With DFT-r2SCAN, we obtain for CuAl2-type CuIn2 a density of states within about 0.2 eV of the Fermi level of 0.356 states/eV per atom.
Calculations on Al2Co3Hf (P4/mmm) with PBEsol+SOC yield a density of states within about 0.2 eV of the Fermi level of 0.536 states/eV per atom.
Calculations on PtScSn (P63mc) with LAK (remark: doubtful) yield a density of states within about 0.2 eV of the Fermi level of 0.622 states/eV per atom.
Calculations on Ca3Y (Pm-3m) with rev-vdW-DF2 yield a density of states within about 0.2 eV of the Fermi level of 2.086 states/eV per atom and a mean Fermi velocity of 1.929 10⁵ m/s.
With DFT-r2SCAN, we obtain for AlGaSrZn2 (Imm2) a density of states within about 0.2 eV of the Fermi level of 0.313 states/eV per atom, a Drude plasma energy (mean over directions) of 5.653 eV and a resistivity times mean free path, ρλ (mean over directions) of 14.07 10⁻¹⁶ Ω m².
Calculations on ZnAs2 (P-3m1) with DFT-PBEsol yield a density of states within about 0.2 eV of the Fermi level of 0.353 states/eV per atom and a mean Fermi velocity of 9.030 10⁵ m/s.
With DFT-r2SCAN, we obtain for Au5Ti (Cmmm) (at 10 GPa) a density of states within about 0.2 eV of the Fermi level of 0.531 states/eV per atom, a spin polarisation near the Fermi level of 25.51 % and a largest spin moment on one atom of 0.752 μB.
With HSE03, we obtain for Co2ScSn (Fm-3m) a density of states within about 0.2 eV of the Fermi level of 0.558 states/eV per atom, a spin polarisation near the Fermi level of -58.44 % and a largest spin moment on one atom of 1.787 μB. Measurements on it find an ordered moment of 0.55 μB (for Co, magnetization at 5 K).
Calculations on TiTa2Al2 (P4/mbm) with mBEEF yield a density of states within about 0.2 eV of the Fermi level of 0.634 states/eV per atom.
With WC, we obtain for AgCu2Zn4 (I4/mmm) a density of states within about 0.2 eV of the Fermi level of 0.218 states/eV per atom.
With r2SCAN+SOC, we obtain for HgPb3S4 (P4/mmm) a density of states within about 0.2 eV of the Fermi level of 0.051 states/eV per atom.
Calculations on V2In (I4/mmm) (-2% biaxial strain in the (001) plane) with DFT (LDA) yield a density of states within about 0.2 eV of the Fermi level of 0.664 states/eV per atom, a mean Fermi velocity of 3.654 10⁵ m/s, an energy relative to the unstrained cell of 11.90 meV/atom and a mean in-plane stress, positive in tension of -6.358 GPa.